{"formula": "orthorhombic TaSi₃CGe₃", "sg": "Pmm2", "xc": "DFT-r2SCAN", "remark": "without LO-TO splitting", "highest-frequency Γ mode without LO–TO splitting [cm-1]": 615}
{"formula": "orthorhombic PbWO₄", "sg": "Cmcm", "xc": "DFT-r2SCAN", "frequency of the lowest Γ-point optical mode (negative values denote imaginary frequencies) [cm-1]": -265.2, "average high-frequency dielectric constant": 6.897, "direction-averaged n(0)": 2.626, "lab value": "PbWO4 (I41/a): electronic permittivity = 4.3 (single crystal, in the basal plane, 293 K, infrared reflectivity oscillator fit); PbWO4 (stolzite): refractive index = 2.27 (at 589 nm, mineral, anisotropic)"}
{"formula": "tetragonal FeCo₂Ge", "sg": "P4/mmm", "xc": "DFT-HSE06", "atomic volume [Å3/atom]": 12}
{"formula": "hexagonal SrAu₃Ag₂", "sg": "P6/mmm", "xc": "SevenNet-0 (machine-learned potential)", "remark": "without LO-TO splitting", "highest-frequency Γ mode without LO–TO splitting [cm-1]": 165}
{"formula": "orthorhombic Ca₂Pd₂In", "sg": "Immm", "xc": "DFT-PBEsol", "density of states within about 0.2 eV of the Fermi energy [states/eV per atom]": 0.560, "G_Hill [GPa]": 26.72, "E_VRH [GPa]": 70.82, "directionally averaged bare plasma frequency [eV]": 5.042, "orientationally averaged ρλ figure of merit [10⁻¹⁶ Ω m²]": 12.85, "polycrystalline Poisson's ratio ν (Hill average)": 0.325}
{"formula": "hexagonal NaO", "sg": "P6̄m2", "xc": "DFT-HSE06", "theoretical electronic band gap [eV]": 3.5}
{"formula": "orthorhombic InAl₄P₃As₂", "sg": "Imm2", "case": "-1.2% biaxial strain parallel to (001)", "xc": "DFT-PBEsol", "theoretical min. direct gap [eV]": 1.500}
{"formula": "tetragonal SrFeRhP₂", "sg": "I4̄m2", "xc": "DFT-PBEsol", "frequency of the lowest Γ-point optical mode (negative values denote imaginary frequencies) [cm-1]": 107.9}
{"formula": "rhombohedral SrCaRhGa", "sg": "R3m", "xc": "DFT-PBEsol", "heat of formation [eV per atom]": -0.5}
{"formula": "BaSr2TiSn2O9", "sg": "P3m1", "xc": "DD-RSH-CAM", "theoretical min. direct gap [eV]": 6.267}
{"formula": "monoclinic NbWSe₄", "sg": "P2/m", "xc": "r2SCAN+rVV10", "bulk modulus B [GPa]": 44}
{"formula": "rhombohedral AuCuF₆", "sg": "R3̄", "xc": "SG4", "atomic volume [Å3/atom]": 14}
{"formula": "cubic AuZnGe", "sg": "F4̄3m", "xc": "DFT-PBEsol", "density of states within about 0.2 eV of the Fermi energy [states/eV per atom]": 0.285, "mean Fermi speed [10⁵ m/s]": 10.64, "G_Hill [GPa]": 14.56, "E_VRH [GPa]": 41.65, "elastic stiffness constant C11 [GPa]": 110.1, "elastic stiffness constant C12 [GPa]": 94.26}
{"formula": "orthorhombic Ag₃PdCu₂Sn₂", "sg": "Amm2", "xc": "TM", "density of states within about 0.2 eV of the Fermi energy [states/eV per atom]": 0.335}
{"formula": "C11b HfPd₂", "xc": "DFT-HSE06", "remark": "without LO-TO splitting", "highest-frequency Γ mode without LO–TO splitting [cm-1]": 191}
{"formula": "Ga2Al2N3As", "sg": "P3m1", "case": "+1% biaxial strain in the (0001) plane", "xc": "DFT-HSE06", "atomic volume [Å3/atom]": 13}
{"formula": "tetragonal PtNi₂Ga", "sg": "P4/mmm", "xc": "DFT-HSE06", "density of states within about 0.2 eV of the Fermi energy [states/eV per atom]": 0.231, "spin polarisation near the Fermi level [%]": -3.16, "largest local spin magnetic moment μ_spin [μB]": 0.748}
{"formula": "cubic CuGaGe", "sg": "F4̄3m", "xc": "DFT-PBEsol", "Debye temperature Θ_D from the average sound velocity [K]": 253.4}
{"formula": "tetragonal CdHg₂BeTe₄", "sg": "I4̄", "xc": "DFT-PBEsol", "Debye temperature Θ_D from the average sound velocity [K]": 172.5}
{"formula": "monoclinic NaLiZrSe₃", "sg": "C2/m", "case": "-0.8% biaxial strain parallel to (001)", "xc": "BLYP", "theoretical min. direct gap [eV]": 1.362}
{"formula": "orthorhombic In₂TlAl₂Sb₅", "sg": "Imm2", "xc": "DFT (LDA)", "bulk modulus B [GPa]": 48}
{"formula": "trigonal NbV₂SiC₄", "sg": "P3m1", "xc": "mBEEF", "atomic volume [Å3/atom]": 12}
{"formula": "tetragonal AuGaSnS₄", "sg": "I4̄", "xc": "DFT-HSE06", "CBM effective mass [mₑ]": 0.21}
{"formula": "monoclinic Nb₄VW₃Al₄", "sg": "P2/m", "xc": "MACE-MPA-0 (machine-learned potential)", "bulk modulus B [GPa]": 174}
{"formula": "rhombohedral FrKBr₂", "sg": "R3̄m", "xc": "LDA+SOC", "theoretical min. direct gap [eV]": 3.638}
{"formula": "cubic Sc₆TaSbO₂", "sg": "Fm3̄m", "case": "same cell size and shape as Sc₆TaNbO₂", "xc": "DFT-PBEsol", "remark": "without LO-TO splitting", "highest-frequency Γ mode without LO–TO splitting [cm-1]": 454}
{"formula": "cubic NiGaAl", "sg": "F4̄3m", "xc": "DFT (LDA)", "frequency of the lowest Γ-point optical mode (negative values denote imaginary frequencies) [cm-1]": 216.3}
{"formula": "orthorhombic BaSnZnSb₂", "sg": "Cmc2₁", "case": "at 1 GPa", "xc": "DFT-r2SCAN", "remark": "without LO-TO splitting", "highest-frequency Γ mode without LO–TO splitting [cm-1]": 155}
{"formula": "MgCu2SiS4", "sg": "Pmn21", "case": "-3.6% biaxial strain in the (010) plane", "xc": "DFT-r2SCAN", "atomic volume [Å3/atom]": 18, "lab value": "unstrained MgCu2SiS4 (Pmn21): volume = 18.83 Å³/atom (293 K, diffraction)"}
{"formula": "cubic HfAuZn₂", "sg": "F4̄3m", "xc": "DFT-HSE06", "heat of formation [eV per atom]": -0.3}
{"formula": "tetragonal Sc₂NbZn", "sg": "P4/mmm", "case": "-2.4% biaxial strain parallel to (100)", "xc": "DFT-PBEsol", "frequency of the lowest Γ-point optical mode (negative values denote imaginary frequencies) [cm-1]": 118.9}
{"formula": "Z-phase TaCrN", "sg": "P4/nmm", "case": "-0.5% biaxial strain parallel to (100)", "xc": "DFT-HSE06", "frequency of the lowest Γ-point optical mode (negative values denote imaginary frequencies) [cm-1]": 114.7}